Computed values

| Compound | Symmetry | System | observed | Method | Remark | net spin moment [μB per atom] |
|---|---|---|---|---|---|---|
| tetragonal ordered Fe$_3$Ge$_{0.5}$Si$_{0.5}$ | P4/mmm, no. 123 | (001) in-plane biaxial strain of +2% | - | PBE | - | 1.58 |
| orthorhombic MoO$_4$Te | Cmmm, no. 65 | - | - | WC | - | 0.33 |
| monoclinic TaCrTe4 | No. 10 | spins alternating (100) planes | - | rev-vdW-DF2 | - | 0.00 |
| orthorhombic CuMnNi$_2$ | Cmmm, no. 65 | - | - | LDA | - | 0.00 |
| hexagonal Co$_2$FeMoP$_2$ | P$\bar{6}$2m, no. 189 | +3% [0001] uniaxial strain | - | WC | - | 0.40 |
| rhombohedral Al$_3$Co$_{14}$Eu$_2$ | R$\bar{3}$m, no. 166 | - | - | PBE+U | - | 0.20 |
| Ca2RuNbO6 | P4/mmm | at 1.5 GPa | - | optB88-vdW | - | 0.03 |
| HfVSe4 | Pc | -0.75% biaxial strain in the (001) plane | - | PBEsol | - | 0.17 |
| VHfS2Se2 | - | sheet, +1.5% biaxial strain in its plane | - | LDA | - | 0.17 |
| tetragonal ordered FeSe$_{0.5}$Te$_{0.5}$ | P4/nmm, no. 129 | +1% [110] uniaxial strain | - | PBE+D3(BJ) | - | 0.93 |
| CrMnTe2 | P-3m1 | - | - | PBE | - | 1.89 |
| NiCdO4 | Amm2 | - | - | PBEsol | - | 0.03 |
| monoclinic IrNa$_4$O$_6$Ru | C2, no. 5 | under 2 GPa pressure | - | PBE0@PBE | - | 0.25 |
| tetragonal Ni$_3$Sb$_4$V$_3$ | I$\bar{4}$, no. 82 | - | - | PBE | - | 0.29 |
| tetragonal O$_4$TiV | I$\bar{4}$m2, no. 119 | relaxed from F$_{222}$ | - | HSE06 | - | 0.17 |
| orthorhombic CrO$_4$V | - | -1% [001] uniaxial strain | - | SCAN | - | 0.50 |
| orthorhombic FeNiPt$_2$ | Pmmm, no. 47 | +2.4% [001] uniaxial strain | - | PBE | - | 1.08 |
| orthorhombic CoCsF$_6$Pt | Imma, no. 74 | - | - | r2SCAN | - | 0.30 |
| Cu3Au-type MnPt$_3$ | - | alternating spin-up and spin-down (001) planes | MnPt3 (Pm-3m): net moment 1.01 μB/atom (give or take 0.08, on a bulk sample) | optB88-vdW | - | 0.00 |
| BaFe2P2Cl2 | C2/m | - | - | PBEsol | - | 0.38 |
| monoclinic CrMnSi$_2$ | P2$_1$, no. 4 | +2% [010] uniaxial strain | - | PBE | - | 0.54 |
| tetragonal GeO$_6$RuSr$_2$ | I4/m, no. 87 | - | - | r2SCAN | - | 0.20 |
| EuFe2PAs | I4mm | -2.4% uniaxial strain along [100] | - | PBE | - | 1.36 |
| tetragonal Mn$_2$O$_4$Y | I4$_1$/a, no. 88 | - | - | PBE | not the ground state | 1.00 |
| trigonal AsNPbV | P3m1, no. 156 | - | - | rev-vdW-DF2 | - | 0.26 |
| L10 NiPt | - | - | Ni0.5Pt0.5 (alloy, Fm-3m): saturation moment per atom 0.22 μB (average moment per atom) | PBEsol | - | 0.48 |
| CuIn2SnO6 | P-6m2 | - | - | HSE06 | - | 0.11 |
| rhombohedral FeNi$_2$O$_6$Te | R3, no. 146 | (0001) in-plane biaxial strain of -2% | - | PBE | not the ground state; doubtful: the run may have ended in a false, metastable or unconverged electronic or spin state | 0.46 |
| trigonal Ba$_3$O$_{15}$Sr$_2$V$_4$ | P$\bar{3}$m1, no. 164 | - | - | r2SCAN | - | 0.00 |
| TiCo2Al | P4/mmm | -4.5% uniaxial strain along [001], other dimensions held | unstrained TiCo2Al (L2_1 Heusler, Fm-3m): saturation moment per atom 0.185 μB | PBE | - | 0.19 |
| monoclinic Cl$_4$Gd$_2$S | C2/c, no. 15 | - | - | PBE+U | - | 2.00 |
| tetragonal Cu$_2$MnSe$_4$Sn | I$\bar{4}$2m, no. 121 | at the lattice parameters of Cu$_2$MnSnS$_4$ | - | PBE | - | 0.57 |